Sr$_{2}$Al$_{2}$O$_{5}$ in Ima2 by HSE06 => calculated E$_{g}$ 4.56 eV
tetragonal trirutile CrTa$_{2}$O$_{6}$ by r2SCAN => net magnetic moment μ 0.00 μ_B/atom
La2TiO5 in Pnma by r2SCAN+U+rVV10 => ΔH$_{f}$ -3.71 eV/atom
ordered CuGa$_{0.5}$Al$_{0.5}$S$_{2}$ in I$\bar{4}$, temperature: 300 by PBEsol => maximum directional κ$_{lat}$ at T = 300 K from the phonon BTE with PBEsol force constants 11.06 W/m·K, PBEsol-BTE mean phonon thermal conductivity at 300 K neglecting phonon-isotope scattering 10.92 W/m·K, 4ph share of the total scattering rate of heat-carrying phonons in a PBEsol phonon BTE calculation at 300 K 14.0 %, Λ$_{50}$ (PBEsol phonon BTE, 300 K) 267.2 nm, lattice thermal conductivity along the a axis at 300 K from the Boltzmann transport equation with the PBEsol functional 11.06 W/m·K, PBEsol phonon thermal conductivity in the b direction at 300 K from Boltzmann transport theory 11.06 W/m·K
Mn$_{6}$RuRh in P4/mmm, j: 0.85, double counting: fixed, bands: r2scan, kelvin: 600 by r2SCAN+DMFT at 600 K with J = 0.85 eV and a fixed double counting => relative change in resistivity for a tenfold reduction in the assumed scattering rate 4 %, paramagnetic-state power factor at 600 K from dynamical mean-field theory 0.1 μW/(cm K²), electronic thermal conductivity κ$_{e}$ in the paramagnetic state at 600 K from DMFT 11.9 W/m·K
CuMnVO$_{4}$ in Cmcm by r2SCAN+U => minimum optical vibrational frequency 50 cm^-1
TiTa$_{3}$ in Immm by r2SCAN, from the Fermi surface => mean intraband plasma frequency 5.15 eV
Zr$_{3}$In(110) slab in P4/mmm by r2SCAN+rVV10 => vacuum work function 4.04 eV
Cu2MnSiS4 in Pmn21 by r2SCAN => net magnetic moment μ 0.00 μ_B/atom
spinel ZnFe$_{2}$O$_{4}$ in Fd$\bar{3}$m by HSEsol => volume per atom 10.5 Å^3/atom; vs measured: volume = 10.74 Å³/atom (diffraction)
CaZnSiO4·H2O in Cc by the Bethe-Salpeter equation (on r2SCAN's bands) => BSE binding energy of the lowest singlet exciton 0.913 eV, ΔE$_{ST}$ 162.2 meV, oscillator strength of the first bright exciton along its strongest polarization direction 0.56 per nm³, total oscillator strength density of the lowest-lying bright exciton 0.19 per nm³, offset above S$_{1}$ of the lowest singlet exciton that is not optically dark 264 meV, energy of the first bright exciton relative to the lowest singlet exciton 264 meV
PaVO$_{5}$ in Pbcm by r2SCAN => crystallographic density D$_{x}$ 6.38 g/cc, energy relative to competing phases -26 meV/atom, energy of cohesion 6.80 eV/atom
Al$_{6}$MoO$_{12}$ in R$\bar{3}$ by r2SCAN => net magnetic moment μ 0.00 μ_B/atom
Sc$_{3}$CoSi$_{2}$ in Pnma by r2SCAN => ΔH$_{f}$ -0.70 eV/atom
In$_{3}$CrO$_{6}$ in Ia$\bar{3}$ by r2SCAN+U => ΔH$_{f}$ -2.02 eV/atom
CaCu$_{3}$Fe$_{2}$Sb$_{2}$O$_{12}$ in Pn$\bar{3}$, double counting: following, kelvin: 600 by PBEsol+DMFT at 600 K, paramagnetic => calculated paramagnetic-phase band gap from dynamical mean-field theory 3.3 eV, largest long-time local moment (z component, paramagnetic DMFT) 4.71 Bohr magnetons, largest unscreened (instantaneous) local moment along one axis within DMFT 4.74 Bohr magnetons